Simulation summary

[strained cells' levels (r2SCAN, without spin-orbit coupling)] β-gallium selenide: electrons' deformation potential = 4.9 eV
[r2SCAN, without spin-orbit coupling, over all directions] cubic Bi12O20Ru (I23): mean electron mass = 1.01 m_e
[r2SCAN+U] cubic CoFe4O8Zn (F-43m) (remark: without scattering by spins): lattice thermal conductivity along a at 300 K by the Boltzmann equation in r2SCAN+U = 21.39 W/(m K), lattice thermal conductivity along b at 300 K by the Boltzmann equation in r2SCAN+U = 21.39 W/(m K), lattice thermal conductivity along c at 300 K by the Boltzmann equation in r2SCAN+U = 21.39 W/(m K), lattice thermal conductivity in its best direction at 300 K by the Boltzmann equation in r2SCAN+U = 21.39 W/(m K), mean lattice thermal conductivity with one isotope of each element at 300 K by the Boltzmann equation in r2SCAN+U = 21.55 W/(m K)
[r²SCAN] monoclinic Gd5Te7 (C2/m) (remark: the magnetic order is undecided): largest atomic moment = 7.06 μB, magnetisation = 0.21 T, size of the spin polarisation at Fermi level = 4 %, lead of parallel spins over the best other order = -8 meV per magnetic atom
[HSE] KSbP2S6 (P21): calculated band gap = 3.17 eV; vs measured: band gap = 2.9 eV (powder, 295 K, UV-vis diffuse reflectance)
[r2SCAN+U] PbZnVO4(OH) (Pnma): energy of formation = -1.88 eV/atom
[r²SCAN] tetragonal TiOF (titanium(III) oxyfluoride) (P4/mmm), wavelength: 633, thickness: 10: contrast of the reflectance between polarisations at 633 nm = 61 points
[r2SCAN+rVV10] cubic PdSb2 (palladium diantimonide) (Pa-3): spin polarisation of the current, negative for the minority spin = 0.00 %, root-mean-square Fermi velocity = 4.96 10⁵ m/s, lowest plasma frequency of any direction = 2.85 eV, resistivity times mean free path = 31.4 10⁻¹⁶ Ω m², resistivity times mean free path, along the best axis = 31.4 10⁻¹⁶ Ω m², resistivity times mean free path, along the worst axis = 31.4 10⁻¹⁶ Ω m²
[Meep, on r2SCAN] tetragonal Au4Bi4Cs (P42/nmc): wire-grid extinction ratio at 248 nm = 18.1 dB, wire-grid transmittance at 248 nm = 43 %
[r²SCAN] monoclinic HfO5Te (P21/c): volume = 12.1 Å³/atom
[r²SCAN] cubic As6Ir7Mg4 (Im-3m): energy of formation = -0.51 eV/atom
[r²SCAN] (1 1 4)-oriented tetragonal MnPd6Tl surface (I4mm): surface energy = 1.28 J/m2
[r²SCAN] LBO (lithium triborate), (1 1 0)-oriented surface: surface energy = 0.79 J/m2
[HSE] Ag3TaS4 (P-43m): volume = 29.1 Å³/atom
[the Boltzmann equation for a metal (on r2SCAN's electron-phonon coupling, with PBEsol's spin-orbit correction)] orthorhombic Mo7Ta (Immm): mean free path of electrons at 300 K in r2SCAN, with any correction for spin-orbit coupling = 15.1 nm, phonon-limited resistivity at 300 K = 6.47 μΩ cm, resistivity at 300 K of a square wire 8 nm wide in r2SCAN, with any correction for spin-orbit coupling = 15.2 μΩ cm, Drude lifetime of the electrons at 300 K in r2SCAN, with any correction for spin-orbit coupling = 15.5 fs, ratio of the highest to the lowest resistivity by direction in r2SCAN, with any correction for spin-orbit coupling = 1.28, phonon-limited resistivity at 300 K along the best direction in r2SCAN, with any correction for spin-orbit coupling = 5.90 μΩ cm
[Boltzmann equation in r2SCAN+rVV10] orthorhombic SSeSn2 (Pmc21): share of the lattice thermal conductivity that is tunnelling between modes at 300 K by the Boltzmann equation in r2SCAN = 5.00 %, ratio of the best direction's lattice thermal conductivity to the worst's at 300 K by the Boltzmann equation in r2SCAN = 2.71, lattice thermal conductivity in its worst direction at 300 K by the Boltzmann equation in r2SCAN = 1.15 W/(m K), mean width of the phonons, as a share of their frequency, at 300 K by the Boltzmann equation in r2SCAN = 2.10 %, mean lattice thermal conductivity at 300 K by the Boltzmann equation in r2SCAN = 1.86 W/(m K)
[r2SCAN0, of the electrons alone, at long wavelengths] Ruddlesden-Popper Ba2O4Zr (I4/mmm): birefringence = 0.026, refractive index = 1.942
[r²SCAN] (0 0 1)-oriented tetragonal Fe9Ge2Zn surface (P4/mmm): surface energy = 2.04 J/m2
[r²SCAN] LaMg4Ag2 (P42/mnm), (701) surface: surface energy = 0.95 J/m2
[PBEsol, Reuss's bound at 300 K] tetragonal Cr2O6Te (P42/mnm): Reuss bulk modulus at 300 K by PBEsol = 205.3 GPa
[r2SCAN+rVV10] Dy2CdTe4 (Fd-3m), (100) surface (remark: 4f levels left out): ionization energy = 5.58 eV
[a fit to the RPA's screening (on r2SCAN's bands)] orthorhombic GaO5ScSr2 (Ima2): inverse range of the screening = 1.39 Å⁻¹
[HSE] trigonal O9Sn4Sr (P321): calculated band gap = 3.57 eV
[r2SCAN+U] tetragonal CoGe2O7Sr2 (P-421m): density = 4.57 g/cm³, energy above competing phases = -13 meV/atom
[r²SCAN] tetragonal SnS2 (tin disulfide) (I-42d): density = 3.49 g/cm³, energy above competing phases = 82 meV/atom, cohesive energy = 3.47 eV/atom; vs measured: SnS2 (P-3m1): density = 4.5 g/cm³ (288 to 298 K), cohesive energy = 3.49 eV per atom (heats of formation)
[r²SCAN] K3SbO4 (P2/c), (021) surface: surface energy = 0.41 J/m2
[r2SCAN+U] K2MoF5 (C2/c): largest atomic moment = 1.73 μB, magnetisation = 0.00 T, lead of parallel spins over the best other order = -2 meV per magnetic atom
[r²SCAN] ScMo2O6 (P42/mnm), (110) surface: surface energy = 0.94 J/m2
[r²SCAN] orthorhombic Pd4Zn4Zr3 (Immm), without spin polarization: energy of formation = -0.48 eV/atom
[r2SCAN+rVV10] cubic AsGa8Sb7 (F-43m): shear modulus = 36 GPa, Young's modulus = 88 GPa
[HSE] Mg2InSbN4 (Pc): calculated band gap = 2.34 eV
[r2SCANh] tetragonal RbScTe4 (P4/nbm): calculated band gap = 0.58 eV